DFT results

LDA+SOC run on hexagonal close-packed osmium finished: ⟨vF⟩ = 7.524 10⁵ m/s
PET-MAD-S 1.6 (machine-learned potential) run on ordered Na1.5Li1.5Sb (space group P3m1) finished: lowest zone-centre optic mode frequency (negative when imaginary) = 43.41 cm-1
PET-OMAD-S (machine-learned potential) run on Ruddlesden-Popper Sr3Mo2O7, under biaxial strain of +2% in the (001) plane finished: atomic volume = 14 A^3/atom
DFT-PBE run on ordered PbZr0.5Hf0.5O3 (space group Fm-3m), with the lattice vectors of Pb2ZrTiO6 finished: harmonic mean of the directional hole effective masses = 0.421 m_e
AM05 run on KMgSb (space group P4/nmm) finished: lowest zone-centre optic mode frequency (negative when imaginary) = 74.28 cm-1
non-SCC DFTB (tight binding) run on wurtzite boron nitride, under biaxial strain of -0.75% in the (0001) plane finished: electron effective mass m* = 0.57 m_e
DFT-PBE run on NbMoS2Se2 (space group P3m1) (remark: doubtful: it includes the strain energy of another functional's geometry) finished: formation enthalpy = -0.8 eV/atom
MACE-MPA-0 (machine-learned potential) run on Fe2PtNi9 (space group P4/mmm), +4.5% biaxial (100) strain at constant perpendicular cell length finished: ΔE vs. the undeformed cell = 58.39 meV per atom, average in-plane normal stress (+ tensile, − compressive) = 15.97 GPa
DFT-PBE run on AuAg2In3 (space group Amm2) (remark: doubtful: it includes the strain energy of another functional's geometry) finished: formation enthalpy = 0.0 eV/atom
DFT-r2SCAN run on K2PbPBr (space group Cmmm) finished: formation enthalpy = -0.7 eV/atom
DFT-PBE run on LuFe4Al8 (space group I4/mmm) finished: total magnetic moment per atom = 0.4 Bohr magnetons per atom
DFT-HSE06 run on antifluorite magnesium methanide finished: calculated band gap Eg = 1.4 eV
DFT-PBE run on CsKO (space group F-43m) finished: harmonic mean of the directional hole effective masses = 2.746 m_e, c11 = 56.48 GPa, c12 = 7.35 GPa, c44 = -3.09 GPa
CHGNet 0.3.0 (machine-learned potential) run on PtPdNi2Si4 (space group Pm), under biaxial strain of +1% in the (100) plane finished: ΔE vs. the undeformed cell = 0.772 meV per atom, average in-plane normal stress (+ tensile, − compressive) = 0.959 GPa
Tersoff (force field) run on open-framework Si (Si24) (space group Cmcm), -1.2% uniaxial strain along [010] finished: atomic volume = 22 A^3/atom [measured: unstrained Si (Fd-3m): volume = 20.02 Å³/atom (diffraction)]
HSE06@PBE run on CdZnTe2 (space group R3m), -2.25% biaxial strain in the (0001) plane, other dimensions held finished: calculated min. direct gap = 1.822 eV
DFT-PBE run on Cs4WTeO6 (space group P3), applied [1-100]–[11-20] shear of +2.25% finished: calculated min. direct gap = 2.284 eV
PET-MAD-S 1.6 (machine-learned potential) run on ZnSe (zinc(II) selenide) (space group P4/nmm) (remark: doubtful: it includes the strain energy of another functional's geometry) finished: formation enthalpy = -0.7 eV/atom [measured: ZnSe (F-43m): formation enthalpy = -163 kJ/mol]
DFT-HSE06 run on CrTi3ZrN5 (space group I4mm), -2.4% biaxial strain in the (001) plane finished: total magnetic moment per atom = 0.2 Bohr magnetons per atom
RPBE run on SrPtZn (space group Ima2) finished: density of states within about 0.2 eV of the Fermi energy = 0.428 states/eV per atom
DFT-PBEsol run on rock salt muriate of potash (space group Fm-3m) finished: a-axis length = 6.247 Å, density ρ = 2.031 g/cm^3, avg. NN distance rNN = 3.124 Å [measured: a = 6.28 Å (298 K, x-ray diffraction), density = 2 g/cm³ (sylvite, specific gravity, rounded)]
DFT-r2SCAN run on SnZnO2 (space group Pm), at a pressure of 1.5 GPa finished: calculated min. direct gap = 0.616 eV
LCBOP (force field) run on diamond (carbon), uniaxially strained by -2% along [001] (remark: without LO-TO splitting) finished: highest phonon wavenumber at q = 0 (without LO–TO splitting) = 1236 cm-1 [measured: unstrained C (diamond, Fd-3m): highest zone-centre phonon = 1332.3 cm⁻¹ (Raman)]
DFT-PBE run on BaMg2Bi2 (space group P-3m1), under biaxial strain of +3% in the (0001) plane finished: ΔE vs. the undeformed cell = 11.82 meV per atom, average in-plane normal stress (+ tensile, − compressive) = 1.775 GPa
vdW-DF-cx run on GeSb2S4, sheet, -0.5% biaxial strain in its plane finished: calculated band gap Eg = 0.2 eV
DFT-PBEsol run on CsInCl4 (space group P4_2/nmc), under biaxial strain of -1.5% in the (001) plane finished: ΔE vs. the undeformed cell = 1.257 meV per atom, average in-plane normal stress (+ tensile, − compressive) = -0.289 GPa
DFT-PBEsol run on SnPdTe2S2 (space group P2/m) finished: formation enthalpy = -0.2 eV/atom
DFT-PBE run on Ga3PAs2 (space group P6_3mc), under biaxial strain of -0.8% in the (10-10) plane finished: harmonic mean of the directional hole effective masses = 0.108 m_e, ΔE vs. the undeformed cell = 1.391 meV per atom, average in-plane normal stress (+ tensile, − compressive) = -1.209 GPa
MACE-MPA-0 (machine-learned potential) run on ordered ZnSn0.5Si0.5O3 (space group R3) finished: formation enthalpy = -1.9 eV/atom
WC run on ordered Ge0.625Si0.375 (space group P3m1) (remark: doubtful: it includes the strain energy of another functional's geometry) finished: formation enthalpy = 0.0 eV/atom
PET-MAD-S 1.6 (machine-learned potential) run on GaAlNAs (space group P3m1), under biaxial strain of -2.4% in the (0001) plane finished: ΔE vs. the undeformed cell = 11.02 meV per atom, average in-plane normal stress (+ tensile, − compressive) = -4.612 GPa
DFT-PBE run on Ruddlesden-Popper distrontium titanate (space group I4/mmm) finished: calculated min. direct gap = 2.137 eV